C-type FeP3O9: theory against experiment

Volume
- calculated, r2SCAN+U: 12.26 Å³/atom
- experiment: 12.08 Å³/atom (diffraction)